Simulation summary

WC run on SnGe in P-6m2, -2% [0001] uniaxial strain finished: theoretical bandgap energy = 0.0 eV
PBEsol+DMFT run on NbS2 in R-3m, external pressure of 1.5 GPa finished: theoretical bandgap energy = 0.0 eV [lab value: NbS2 (P63/mmc) at ambient pressure: band gap 0 eV (a metal, no gap)]
DD-PBE0+SOC run on KNaCa2Br6 in R3, on the lattice of KNaSr2Br6 finished: theoretical bandgap energy = 7.0 eV
r2SCAN meta-GGA run on PdBaAs in P-6m2, on the lattice of LiBaAs finished: theoretical bandgap energy = 0.0 eV